We ran GGA-PBEsol on PbHfO$_3$ [Amm2] and found that its calculated minimum direct band gap is 2.775 eV. As measured, PbHfO3 (perovskite, Pbam) has a band gap of 3.4 eV (optical measurement).

We ran GGA-PBE on ScGaO3 [R3c] and found that its calculated band-gap energy is 3.98 eV.

When Th2SbPTe2 [P-4m2] (on the lattice of Th2AsPTe2) is calculated with PBEsol+SOC, the N(E) within ~0.2 eV of E$_F$ is 0.356 states/eV per atom.

When Fe5Pt3Ni2 [P4/mmm] (at 2.5 GPa) is calculated with GGA-PBE, the N(E) within ~0.2 eV of E$_F$ is 0.670 states/eV per atom, the spin polarisation of the electronic states near the Fermi level is -43.26 % and the maximum local spin moment is 2.746 μB.

When Ba2SrPbHf4O12 [I4/mmm] (-0.8% uniaxial strain along [100]) is calculated with HSE06@PBE, the calculated band-gap energy is 5.34 eV.

We ran vdW-DF-C09 on Ba$_2$TiSnO$_6$ [Fm-3m] and found that its effective mass of electrons is 0.45 m₀.

When LaRbS₂ [R3̄m] is calculated with r²SCAN (remark: without LO-TO splitting), the highest Γ-point phonon frequency is 243 1/cm.

We ran GGA-PBE on SrYGaO$_4$ [I4mm] and found that its formation enthalpy is -2.67 eV atom⁻¹.